Crystal	Space group	System	Method	Remark	CBM depth below vacuum [eV]	experiment
monoclinic ordered Zr0.5Hf0.5O2	P2/c, No. 13	(001)-oriented surface, thickness t = 10.6 Å	PBEsol	-	2.64	-
ordered Mo0.75W0.25PBr	-	isolated sheet	PBE	doubtful	3.15	-
In2AlAs3	Imm2	(100) surface, 6.3 Å film	PBEsol	-	4.73	-
rhombohedral ordered Hg0.5Zn0.5Se0.5Te0.5	R3m, No. 160	(11-20)-oriented surface, thickness t = 8.6 Å	HSEsol	-	4.24	-
2H-MoTe2	P6_3/mmc, No. 194	isolated sheet, 3-layer	LDA	-	4.21	MoTe2 (P63/mmc): electron affinity = 4.14 eV (film, 5.6 nm, UPS valence edge combined with the Tauc gap)
B1 PbS	-	(001)-oriented surface, thickness t = 15.0 Å	WC	-	3.59	PbS (Fm-3m): electron affinity = 4.6 eV (300 K)
cubic InBi	F-43m, No. 216	(110)-oriented surface, thickness t = 12.1 Å	WC	-	3.91	-
zinc-blende CdSe	F-43m	(110) surface, 11.0 Å film	WC	-	4.55	CdSe (P63mc): electron affinity = 4.95 eV (approximate value)
monoclinic ordered AlP0.5As0.25Sb0.25	Cm, No. 8	(010)-oriented surface, thickness t = 6.1 Å	PBE	-	5.04	-
rock-salt AgCl	-	(001)-oriented surface, thickness t = 11.2 Å	r²SCAN	-	4.20	AgCl (Fm-3m): electron affinity = 3 eV
rhombohedral MgPbO3	R3c, No. 161	(11-20)-oriented surface, thickness t = 10.8 Å	HSE06	-	5.93	-
monoclinic ordered W0.5Mo0.5Te2	C2/m, No. 12	isolated sheet, layer number N = 1	optB88-vdW	-	3.89	-
rhombohedral Sb	-	(11-20)-oriented surface, thickness t = 6.6 Å	PBE	-	4.39	-
alpha-MoCl3	-	isolated sheet, 2-layer	HSE06@PBE	-	4.27	-
AgAlTe2	I-42d	(110) surface, 11.0 Å film	HSE06@PBE	-	3.77	-
Zr3Cl2F4	-	isolated sheet	PBE	-	3.15	-